## zirconium nickel aluminum silicide Zr₃NiAl₃Si₂ (P-62m, No. 189)
r²SCAN results
E_form: -0.75 eV atom⁻¹

## Bi₂O₅Te (Cm, No. 8)
r²SCANh results
calculated VBM–CBM gap: 2.98 eV
observed: Bi2O5Te (Aem2): band gap 3.21 eV

## SrV2O6 (Cmc21), no spin
r²SCAN+rVV10 results
atomic volume: 15.0 A^3/atom
observed: SrV2O6 (Pnma): volume 12.49 Å³/atom (diffraction)

## TiTeI (P6₃mc, No. 186)
r²SCAN+rVV10 results
remark: the magnetic order is undecided
maximum local moment m_max: 0.85 Bohr magnetons
net magnetization: 0.13 T
energy by which FM order is favored over the best competing order: 0.0 meV per magnetic atom

## YLa₄S₄Cl (C2/m, No. 12)
r²SCAN results
E_form: -2.28 eV atom⁻¹

## cesium thallium tantalum sulfide Cs₂TlTaS₄ (Cmc2₁, No. 36)
r²SCAN+rVV10 results
E_form: -1.26 eV atom⁻¹

## lithium strontium vanadate (P2₁/c, No. 14), compare: mixture
LDA against the same mixture results
LDA energy relative to the mixture of competing phases: 20 meV/atom

## NiMnSe2 (R3m)
HSE06 results
calculated VBM–CBM gap: 0.00 eV

## Ta3Cr3BeP2 (P-62m)
r²SCAN results
E_form: -0.49 eV atom⁻¹

## (H₃O)I·H₂O (Pmc2₁, No. 26)
r²SCAN+rVV10 results
E_form: -0.84 eV atom⁻¹

## intermetallic VMnFeAl (F-43m, No. 216)
r²SCAN results
compression modulus: 116 GPa

## cesium ruthenium oxide CsRuO₃ (P6₃/mmc, No. 194)
r²SCAN+rVV10 results
atomic volume: 17.4 A^3/atom

## CsCl-type RuZr
r²SCAN results
modulus of elasticity in shear: 89 GPa
modulus of elasticity: 231 GPa

## iron fluoride Fe₄F₁₁ (P1, No. 1)
r²SCAN+U results
net magnetic moment μ: 0.07 μ_B/atom

## calcium dioxide (C2/c, No. 15)
r²SCAN+rVV10 results
compression modulus: 107 GPa

## CdCuPS₄ (Pna2₁, No. 33)
r²SCAN results
atomic volume: 20.7 A^3/atom